PBEsol gives GeSc2Se2Te2 [R-3m, rhombohedral] (remark: without LO-TO splitting) a highest Γ-point phonon frequency of 256 cm^-1.
PET-OMat-S (machine-learned potential) gives PbSnZnSe3 [P3m1] (remark: without LO-TO splitting) a highest Γ-point phonon frequency of 206 cm^-1.
PET-MAD-S 1.6+D3(BJ) (machine-learned potential) gives GeH3BrClF [Pnma] (remark: without LO-TO splitting) a highest Γ-point phonon frequency of 2212 cm^-1.
MACE-MPA-0 (machine-learned potential) gives Pb2Cd2S3Te [P4mm, tetragonal] (remark: without LO-TO splitting) a highest Γ-point phonon frequency of 312 cm^-1.
EAM (force field) predicts that TaPt2Ni [I-4m2, tetragonal] (remark: without LO-TO splitting) has a highest Γ-point phonon frequency of 203 cm^-1.
r²SCAN predicts that Sn3Si2GeN8 [Cm, monoclinic] (under an applied pressure of 5 GPa) (remark: without LO-TO splitting) has a highest Γ-point phonon frequency of 916 cm^-1.
HSE06+D3(BJ) gives p-chloranil (C6Cl4O2) (under an applied pressure of 4.5 GPa) (remark: without LO-TO splitting) a highest Γ-point phonon frequency of 1788 cm^-1. Experimentally, C6Cl4O2 (P21/c) at ambient pressure has a highest zone-centre phonon of 1690 cm⁻¹ (powder, FTIR absorption).
PBEsol gives CuAu-type InGaP2 (-1.2% (001) biaxial strain) (remark: without LO-TO splitting) a highest Γ-point phonon frequency of 344 cm^-1. When unstrained InGaP2 (alloy, F-43m) is measured, the highest zone-centre phonon is 372 cm⁻¹ (infrared transmission).
optPBE-vdW gives Be4RuGe [F-43m, cubic] (remark: without LO-TO splitting) a highest Γ-point phonon frequency of 744 cm^-1.
HSE06 gives NbNiMo4 [Cmmm, orthorhombic] (remark: without LO-TO splitting) a highest Γ-point phonon frequency of 256 cm^-1.
SevenNet-l3i5 (machine-learned potential) gives GePb5C5Sn [Pmm2, orthorhombic] (remark: without LO-TO splitting) a highest Γ-point phonon frequency of 553 cm^-1.
LDA gives Fe2Co2Ga [R-3m] (remark: without LO-TO splitting) a highest Γ-point phonon frequency of 290 cm^-1.
SevenNet-0 (machine-learned potential) gives Li2CdSiSe4 [I-42m, tetragonal] (remark: without LO-TO splitting) a highest Γ-point phonon frequency of 396 cm^-1.
MACE-MPA-0 (machine-learned potential) predicts that HfNiGe [P4/nmm, tetragonal] (remark: without LO-TO splitting) has a highest Γ-point phonon frequency of 226 cm^-1.
PET-OMAD-S (machine-learned potential) predicts that BYNO (Ba2YNbO6) [Fm-3m, cubic] (remark: without LO-TO splitting) has a highest Γ-point phonon frequency of 788 cm^-1. When it is measured, the highest zone-centre phonon is 806 cm⁻¹ (powder, Raman).
MACE-MPA-0 (machine-learned potential) gives VRu3 [Pm-3m, cubic] (remark: without LO-TO splitting) a highest Γ-point phonon frequency of 146 cm^-1.
PBEsol predicts that CoPt6Ni [P4/mmm, tetragonal] (remark: without LO-TO splitting) has a highest Γ-point phonon frequency of 212 cm^-1.
PET-MAD-S 1.6 (machine-learned potential) predicts that Ba2TiSTe2Se [Immm, orthorhombic] (remark: without LO-TO splitting) has a highest Γ-point phonon frequency of 225 cm^-1.
PBEsol predicts that α-niobium dioxide (+0.5% (001) biaxial strain) (remark: without LO-TO splitting) has a highest Γ-point phonon frequency of 739 cm^-1.
MACE-MPA-0 (machine-learned potential) gives Rb2LiCrH6 [P-3m1, trigonal] (remark: without LO-TO splitting) a highest Γ-point phonon frequency of 1440 cm^-1.
rev-vdW-DF2 gives Hf2TeSe6 [P-31m] (remark: without LO-TO splitting) a highest Γ-point phonon frequency of 220 cm^-1.
rVV10 predicts that TiPt2Se3Te3 [P3m1, trigonal] (remark: without LO-TO splitting) has a highest Γ-point phonon frequency of 255 cm^-1.
r2SCAN+D3(BJ)-ATM gives silicon dioxide (SiO2) [I41/amd, tetragonal] (initial space group I41/amd) (remark: without LO-TO splitting) a highest Γ-point phonon frequency of 1264 cm^-1. Experiment gives SiO2 (P42/mnm) a highest zone-centre phonon of 966.2 cm⁻¹ (Raman).
PET-OMat-S (machine-learned potential) gives Co4InNi [P-6m2] (remark: without LO-TO splitting) a highest Γ-point phonon frequency of 288 cm^-1.